DFT results

LuSnTi [P4/nmm, No. 129]; MACE-MPA-0 (machine-learned potential) (remark: without LO-TO splitting); highest-frequency Γ mode without LO–TO splitting: 210 1/cm
HfPtPd2 [P4/mmm]; r²SCAN (remark: without LO-TO splitting); highest-frequency Γ mode without LO–TO splitting: 200 1/cm
CoGaPtTi [I-4m2, No. 119]; MACE-MPA-0 (machine-learned potential) (remark: without LO-TO splitting); highest-frequency Γ mode without LO–TO splitting: 234 1/cm
ordered Mg0.4Cd0.6S0.2Se0.8 [R3m, No. 160]; r²SCAN (remark: without LO-TO splitting); highest-frequency Γ mode without LO–TO splitting: 329 1/cm
ordered Cs0.25Rb0.25Li0.5I [Imm2, No. 44], +2% (100) biaxial strain, out-of-plane dimension fixed; PBEsol (remark: without LO-TO splitting); highest-frequency Γ mode without LO–TO splitting: 316 1/cm
ordered Cd0.25Zn0.75O [Amm2, No. 38]; SevenNet-0 (machine-learned potential) (remark: without LO-TO splitting); highest-frequency Γ mode without LO–TO splitting: 546 1/cm
Al6InN7 [R3m, No. 160]; PBEsol (remark: without LO-TO splitting); highest-frequency Γ mode without LO–TO splitting: 857 1/cm
W2SiGe [P2/m]; PBEsol (remark: without LO-TO splitting); highest-frequency Γ mode without LO–TO splitting: 364 1/cm
ZrSnSi2CGe3 [Cm]; PET-MAD-S 1.6 (machine-learned potential) (remark: without LO-TO splitting); highest-frequency Γ mode without LO–TO splitting: 725 1/cm
CaO6Sr5 [C2/m, No. 12]; PBEsol (remark: without LO-TO splitting); highest-frequency Γ mode without LO–TO splitting: 434 1/cm
BeTe5Zn4 [I-4m2, No. 119]; PET-MAD-S 1.6 (machine-learned potential) (remark: without LO-TO splitting); highest-frequency Γ mode without LO–TO splitting: 441 1/cm
Ba2Co2F2OSe2 [I4/mmm, No. 139]; SevenNet-l3i5 (machine-learned potential) (remark: without LO-TO splitting); highest-frequency Γ mode without LO–TO splitting: 249 1/cm
In3Pd2 [P-3m1, No. 164], ε_[0001] = +1.2%, uniaxial; PBEsol (remark: doubtful: the k-mesh, or the interpolation on it, may be too coarse; without LO-TO splitting); highest-frequency Γ mode without LO–TO splitting: 178 1/cm
AsB5N3P [Imm2, No. 44]; r²SCAN (remark: without LO-TO splitting); highest-frequency Γ mode without LO–TO splitting: 1038 1/cm
AgAsCu2Te4 [I-42m, No. 121], biaxial ε∥ = +0.8%, (001) plane; PBEsol (remark: without LO-TO splitting); highest-frequency Γ mode without LO–TO splitting: 192 1/cm
PdTa [P4/nmm, No. 129], ε_[100] = +1.6%, uniaxial; SevenNet-0 (machine-learned potential) (remark: without LO-TO splitting); highest-frequency Γ mode without LO–TO splitting: 188 1/cm
AlN (aluminum nitride) [F-43m, No. 216], ε_[110] = -3%, uniaxial; PBEsol (remark: without LO-TO splitting); highest-frequency Γ mode without LO–TO splitting: 678 1/cm [experiment: AlN (F-43m): highest zone-centre phonon 646 cm⁻¹ (film, infrared spectroscopic ellipsometry)]
TaPt [P4/nmm]; PET-OMat-S (machine-learned potential) (remark: without LO-TO splitting); highest-frequency Γ mode without LO–TO splitting: 186 1/cm
CoTa2 [I4/mcm, No. 140]; r²SCAN (remark: without LO-TO splitting); highest-frequency Γ mode without LO–TO splitting: 327 1/cm
Al3AsBP3 [Pm, No. 6]; GFN1-xTB (tight binding) (remark: without LO-TO splitting); highest-frequency Γ mode without LO–TO splitting: 546 1/cm
CsIn2 [Imma, No. 74]; r²SCAN (remark: without LO-TO splitting); highest-frequency Γ mode without LO–TO splitting: 106 1/cm
Pb5Se3SnTe3 [P3m1, No. 156]; r²SCAN (remark: without LO-TO splitting); highest-frequency Γ mode without LO–TO splitting: 141 1/cm
YAgO2 [P63/mmc], at 8 GPa; PBEsol (remark: without LO-TO splitting); highest-frequency Γ mode without LO–TO splitting: 703 1/cm
B3AlSb3As [Amm2], at 1.5 GPa; PBEsol (remark: without LO-TO splitting); highest-frequency Γ mode without LO–TO splitting: 604 1/cm
CrNi5 [Cmmm], on the lattice of WNi5; PBEsol (remark: without LO-TO splitting); highest-frequency Γ mode without LO–TO splitting: 257 1/cm
ordered Sc0.25Al0.5Ga0.25N [Pmm2, No. 25], using the YAl2GaN4 cell parameters; r²SCAN (remark: without LO-TO splitting); highest-frequency Γ mode without LO–TO splitting: 678 1/cm
CaPt2Y [P4/mmm, No. 123]; PBEsol (remark: without LO-TO splitting); highest-frequency Γ mode without LO–TO splitting: 237 1/cm
ordered Ga0.75Al0.25P0.5Sb0.5 [Cmm2, No. 35], ε_[001] = +1.5%, uniaxial; r²SCAN (remark: without LO-TO splitting); highest-frequency Γ mode without LO–TO splitting: 386 1/cm
BiScSe [I4/mmm, No. 139]; r²SCAN (remark: without LO-TO splitting); highest-frequency Γ mode without LO–TO splitting: 218 1/cm
HgSnSr [P6_3mc, No. 186], ε_[0001] = -1%, uniaxial; PBEsol (remark: without LO-TO splitting); highest-frequency Γ mode without LO–TO splitting: 141 1/cm
AlIn4N2Sb3 [R3m, No. 160], using the In4AlN2As3 cell parameters; SevenNet-l3i5 (machine-learned potential) (remark: without LO-TO splitting); highest-frequency Γ mode without LO–TO splitting: 695 1/cm
HgSc2Se4 [P-42m, No. 111]; r²SCAN (remark: without LO-TO splitting); highest-frequency Γ mode without LO–TO splitting: 284 1/cm